Compound	Space group	Case	Method	Result	measured
(114) tetragonal BeCO$_{3}$ surface	P4$_{1}$22	-	r2SCAN+rVV10	ionisation potential from a semi-local functional 9.60 eV; semi-local DFT electron affinity (EA) 2.77 eV	-
monoclinic Ca$_{3}$Te$_{6}$Y$_{2}$	C2/m	-	hybrid DFT (HSE06)	calculated band gap E$_{g}$ 1.70 eV	-
rhombohedral K$_{2}$Mo$_{3}$S$_{4}$	R-3	-	DFT (r2SCAN)	density 4.00 g/cc; energy above the convex hull of competing phases 62 meV per atom; E$_{coh}$ 4.34 eV/atom	-
Mg2SbBO6	Pnma	-	DFT (r2SCAN)	V/N 9.9 Å³/atom	-
monoclinic GaIn$_{7}$O$_{12}$	C2/c	-	DFT (r2SCAN)	net magnetic moment μ 0.00 μB per atom	-
(011) pseudobrookite-type MgO$_{5}$Ti$_{2}$ surface	-	-	DFT (r2SCAN)	surface energy σ 1.05 J/m^2	-
Pr4Ga2O9	P21/c	-	DFT (r2SCAN)	density 5.86 g/cc; energy above the convex hull of competing phases 10 meV per atom	-
(0001) hexagonal NPt$_{2}$Re$_{2}$ surface	P6$_{3}$/mmc	-	DFT (r2SCAN)	surface energy σ 0.90 J/m^2	-
triclinic In$_{14}$La$_{16}$O$_{48}$RuSn	P-1	-	r2SCANh	density 7.21 g/cc	-
monoclinic BPd$_{5}$	P2$_{1}$/c	-	DFT (r2SCAN)	G-modulus 44 GPa; E-modulus 121 GPa	-
murdochite-type Ni6MnO8	Fm-3m	-	r2SCAN+U	V/N 9.7 Å³/atom	volume = 9.60 Å³/atom (diffraction)
hexagonal AuNZr$_{2}$	P6$_{3}$/mmc	-	DFT (r2SCAN)	V/N 16.5 Å³/atom	-
trigonal AlBNP	P3m1	-	hybrid DFT (HSE06)	V/N 11.4 Å³/atom	-
rhombohedral B$_{16}$MgN$_{16}$	R3m	-	DFT (r2SCAN)	formation enthalpy -1.20 eV/atom	-
tetragonal AlMnSi	I4mm	-	DFT (r2SCAN)	density 5.13 g/cc; energy above the convex hull of competing phases 30 meV per atom; E$_{coh}$ 4.12 eV/atom	-
trigonal O$_{2}$Si$_{2}$Sr	P-3m1	-	DFT (r2SCAN)	compression modulus 91 GPa	-
rhombohedral Cl$_{6}$HfLi$_{2}$	R-3	-	r2SCAN+D4	formation enthalpy -2.17 eV/atom	-
Hf6Ga3Ge7Te2	I-4m2	-	r2SCAN+rVV10	net magnetic moment μ 0.00 μB per atom	-
hexagonal CSc$_{2}$Se	P6$_{3}$/mmc	-	DFT (r2SCAN)	G-modulus 88 GPa; E-modulus 213 GPa	-
(112) tetragonal Ni$_{5}$PtZn$_{2}$ surface	P-4m2	-	DFT (r2SCAN)	workfunction 4.86 eV	-
monoclinic N$_{6}$Si$_{2}$Sr$_{5}$	C2/c	neutral N vacancy	DFT (r2SCAN)	net magnetic moment of the vacancy supercell relative to the pristine supercell 1 μB	-
monoclinic Ca$_{2}$NbO$_{6}$Ru	P2$_{1}$/c	-	hybrid DFT (HSE06)	calculated band gap E$_{g}$ 1.54 eV	-
(101) tetragonal Pb$_{2}$Sn$_{7}$Te$_{10}$ surface	P4/mmm	-	r2SCAN+rVV10	surface energy σ 0.33 J/m^2	-
Ag3BiF6	P21/c	-	r2SCAN+rVV10	effective mass of electrons 2.16 m0	-